Calculated properties

| formula | space group | system | expt. | method | remark | result |
|---|---|---|---|---|---|---|
| 4Hb-TaS2 | - | +1% (0001) biaxial strain | unstrained TaS2 (Fmm2): volume 35.06 Å³/atom (diffraction) | rVV10 | - | volume per atom 20 Å3/atom |
| orthorhombic Ru2YGeSi | Fmm2, no. 42 | - | - | DFT-HSE06 | - | calculated bandgap 0.0 eV |
| alpha-GaAgO2 | - | - | GaAgO2 (Pna21): volume 13.59 Å³/atom (293 K, diffraction) | DFT-HSE06 | - | volume per atom 12 Å3/atom |
| hexagonal AgAu5 | P-62m, no. 189 | +2.25% [0001]/[11-20] shear strain | - | DFT-r2SCAN | - | electronic density of states near the Fermi level (within about 0.2 eV) 0.268 states/eV per atom; energy relative to the unstrained structure 0.562 meV/atom; τ 0.442 GPa |
| tetragonal GaMoY | P4/nmm, no. 129 | - | - | DFT-PBEsol | - | magnetic moment per atom 0.2 μ_B/atom |
| orthorhombic SnInF5 | Immm, no. 71 | -0.75% (001) biaxial strain | - | DFT-r2SCAN | - | unit-cell parameter a 4.090 Å; lattice parameter b 7.613 Å; unit cell dimension c 9.106 Å; mass per unit volume 3.848 g/cm^3; nearest-neighbor distance averaged over all atoms 2.055 Å; minimum distance from F to its nearest neighbors 1.937 Å |
| tetragonal Ge2W | I4/mmm, no. 139 | - | - | DFT-PBEsol | - | (ρλ)_ab 27.64 10⁻¹⁶ Ω m²; ρ_0λ along c 14.96 10⁻¹⁶ Ω m² |
| tetragonal Al2RhZr | P4/mmm, no. 123 | - | - | SCAN+rVV10 | - | formation energy per atom -0.7 eV per atom |
| triclinic Zn6S2TeSe3 | P1, no. 1 | - | - | DFT-HSE06 | doubtful: it includes the strain energy of another functional's geometry | alloy formation enthalpy from the Cc parent compounds Zn3SSe2 and Zn3STe2 8.601 meV/atom |
| MgCdZnS3 | Cm | - | - | DFT (LDA) | - | reciprocal of the direction-averaged inverse hole effective mass 0.431 m_0 |
| rock-salt GaN | - | - | - | DFT-PBEsol | - | total energy per atom referenced to the wurtzite (B4) structure 429.8 meV/atom |
| trigonal Al3InSbAs3 | P3m1, no. 156 | under biaxial strain of +3% in the (10-10) plane, other dimensions fixed | - | DFT-PBEsol | doubtful: the gap is so narrow that the bands may be crossed or inverted | calculated minimum vertical band gap 0.022 eV |
| monoclinic PbGa2HgBr4 | C2/m, no. 12 | - | - | optB88-vdW | - | formation energy per atom -0.9 eV per atom |
| tetragonal SiI4 | I-42m, no. 121 | - | SiI4 (Pa-3): volume 42.98 Å³/atom (diffraction) | PET-MAD-S 1.6+D3(BJ) (machine-learned potential) | - | volume per atom 42 Å3/atom |
| rhombohedral InGeTe2 | R-3m, no. 166 | [1-100] axis strained uniaxially by -0.5% | - | DFT-PBEsol | - | lowest zone-center optical phonon frequency (negative if imaginary) 68.00 cm^-1 |
| cubic WFeF6 | Fm-3m, no. 225 | - | - | DFT-PBEsol | - | lowest zone-center optical phonon frequency (negative if imaginary) -37.20 cm^-1 |
| Hf2Ir2BiSb | P-4m2 | - | - | PET-OMAD-S (machine-learned potential) | - | lowest zone-center optical phonon frequency (negative if imaginary) 87.59 cm^-1 |
| triclinic TlTeS | P1, no. 1 | +0.75% (001) biaxial strain | - | r2SCAN+SOC | - | volume per atom 32 Å3/atom |
| ferroelectric NbLiO3 | - | +1% (0001) biaxial strain | - | BLYP | - | energy relative to the unstrained structure 1.351 meV/atom; ⟨σ_∥⟩ (tension positive) 1.848 GPa |
| cubic Au4YMg | F-43m, no. 216 | - | - | DFT-HSE06 | - | compression modulus 110 GPa |
| Y2LuCd3 | P-3m1 | - | - | PET-OMat-S (machine-learned potential) | - | formation energy per atom -0.3 eV per atom |
| orthorhombic Li2SOH2 | Pmn2_1, no. 31 | - | - | DFT-r2SCAN | - | lowest zone-center optical phonon frequency (negative if imaginary) 112.5 cm^-1 |
| rhombohedral AlZnSbTe | R3m, no. 160 | [1-100] axis strained uniaxially by +1% | - | AK13 | - | average ε_∞ 8.145; mean long-wavelength refractive index 2.854 |
| cubic RuTaK2O6 | Fm-3m, no. 225 | - | - | TM | doubtful | volume per atom 12 Å3/atom |
| CoNi2Ag | R-3m | - | - | DFT-PBEsol | without LO-TO splitting | highest Γ-point phonon frequency 288 cm^-1 |
| monoclinic SiGe5Sb8 | Cc, no. 9 | - | - | DFT-r2SCAN | - | calculated bandgap 0.0 eV |
| orthorhombic Si3GeO8 | Pmmm, no. 47 | - | - | r2SCANh | - | calculated minimum vertical band gap 5.954 eV |
| tetragonal Ca4AsSeSCl | I-4m2, no. 119 | [100] axis strained uniaxially by +1% | - | r2SCAN+D3(BJ)-ATM | - | static dielectric constant κ 12 |
| 1T-TiS2 | P-3m1 | +2.4% shear strain between [1-100] and [11-20] | - | DFT (LDA) | - | lowest zone-center optical phonon frequency (negative if imaginary) 178.8 cm^-1 |
| rhombohedral NaICl6 | R-3, no. 148 | - | - | DFT-HSE06 | - | formation energy per atom -0.5 eV per atom |
| monoclinic ScHOSe | P2_1/m, no. 11 | - | - | HISS | - | calculated minimum vertical band gap 3.390 eV |
| rhombohedral PtSnTiS6 | R3, no. 146 | - | - | vdW-DF-C09 | - | lowest zone-center optical phonon frequency (negative if imaginary) -41.49 cm^-1 |